According to DFT-HSE06, In3GaP3As in Amm2 (+3% (001) biaxial strain, out-of-plane dimension fixed) has a calculated direct gap E_g,dir of 0.795 eV, an E(ε) − E(0) of 20.38 meV per atom and a mean in-plane stress σ_∥ (positive = tensile) of 4.083 GPa.
At the mBEEF level, YMn2Si2 in I4/mmm shows a magnetic moment of 0.90 Bohr magnetons per atom.
At the WC level, PdCu3 in R-3m shows a N(E) within ~0.4 eV of E_F of 0.386 states/eV per atom.
According to PBEsol+DMFT, W2IrRh in Cmmm has a highest long-lived on-site d-electron moment in the paramagnetic (PM) phase of 0.019 μB, a maximum instantaneous local moment of a d shell of 1.264 μB and a quasi-particle mass in units of the bare band mass of 1.021.
At the DFT-HSE06 level, NbWMoMn in Imm2 shows a volume of 14.9 Å3/atom.
According to DFT (LDA), L12 Ni3Pd has a Debye temperature Θ_D from the average sound velocity of 460.4 K.
At the DFT-HSE06 level, Li2ScGaS4 in I-4 (remark: doubtful: it includes the strain energy of another functional's geometry) shows a ΔE_f of -1.44 eV per atom.
At the DFT-PBEsol level, LiBaBO3 in C2/m shows a calculated band gap of 4.12 eV.
According to SevenNet-0 (machine-learned potential), WInO4 in P2_1/c (uniaxially strained by -3.6% along [100]) (remark: without LO-TO splitting) has a top zone-centre optical mode of 746 1/cm.
At the DFT-HSE06 level, BaPtZnIn in Cm shows a volume of 27.0 Å3/atom.
According to M06-SX, MgCd2WO6 in R3 (in the MgZn2WO6 lattice) has a calculated direct gap E_g,dir of 5.082 eV.
At the BEEF-vdW level, BaPt3 in R-3m (ε = -4.5% along [11-20], all other strain components zero) shows a N(E) within ~0.2 eV of E_F of 0.610 states/eV per atom, a ⟨v_F⟩ of 5.061 10⁵ m/s, an E(ε) − E(0) of 35.19 meV per atom and a uniaxial stress (+ tensile, − compressive) of -9.914 GPa.
According to DFT-PBEsol, Sr2ZnCdO2Se2 in Cm (in the Sr2ZnCdO2Te2 lattice) (remark: without LO-TO splitting) has a top zone-centre optical mode of 456 1/cm.
According to sX-LDA, NaKPdC2 in P3m1 has an electron effective mass of 0.38 m_0.
According to DFT-PBEsol, Ga5AlN4Sb2 in Pmm2 has a N(E) within ~0.4 eV of E_F of 0.143 states/eV per atom.
At the TM level, coloradoite (HgTe) (at a pressure of 4 GPa) shows a volume of 32.1 Å3/atom. When HgTe (F-43m) at ambient pressure is measured, the volume is 33.70 Å³/atom (diffraction).
According to DFT-HSE06, α-Ti (uniaxially strained by -1% along [11-20]) has a N(E) within ~0.2 eV of E_F of 0.567 states/eV per atom, a ⟨v_F⟩ of 4.179 10⁵ m/s, an E(ε) − E(0) of 0.795 meV per atom and a uniaxial stress (+ tensile, − compressive) of -1.570 GPa.
According to rSCAN, TiZn2Si in P4/mmm ((001) plane strained biaxially by -1%) has a volume of 13.8 Å3/atom.
According to DFT-r2SCAN, InGa2BSb3P in Cm ((010) plane strained biaxially by -1%) has a length of lattice vector a of 13.74 Å, a cell parameter along the b axis of 4.146 Å, a cell parameter along the c axis of 7.122 Å, a density of 5.487 g/cm3, an average nearest-neighbor distance of 2.363 Å and a distance from indium to the closest atom in its first coordination shell of 2.519 Å.
According to PET-MAD-S 1.6+D3(BJ) (machine-learned potential), InGaAlN3 in P3m1 (at a pressure of 10 GPa) has a mean κ_lat (T = 300 K) of 80.91 W m⁻¹ K⁻¹, a κ_L perpendicular to c at 300 K of 97.15 W m⁻¹ K⁻¹, a κ_L along the c axis at 300 K of 48.42 W m⁻¹ K⁻¹ and a direction-averaged lattice contribution to the thermal conductivity at 300 K with every element isotopically pure of 83.90 W m⁻¹ K⁻¹.
At the HSE12s level, Ba2P in Pnnm shows a calculated band gap of 0.00 eV.
According to DFT-PBEsol, fcc Pt has a length of lattice vector a of 3.916 Å, a density of 21.57 g/cm3, an average nearest-neighbor distance of 2.769 Å and an avg. distance from Pt to its 12 NNs of 2.769 Å. In the lab, Pt (Fm-3m) shows a = 3.92 Å (cubic) and a density of 21.5 g/cm³ (fc cubic, 293 K).
At the DFT-r2SCAN level, SrMg2N2 in P-3m1 (+0.75% uniaxial strain along [1-100]) shows a volume of 14.4 Å3/atom.
At the PET-OMat-S+D3(BJ) (machine-learned potential) level, YScN2 in Pmmn ((001) plane strained biaxially by +1.5%) shows a volume of 13.1 Å3/atom.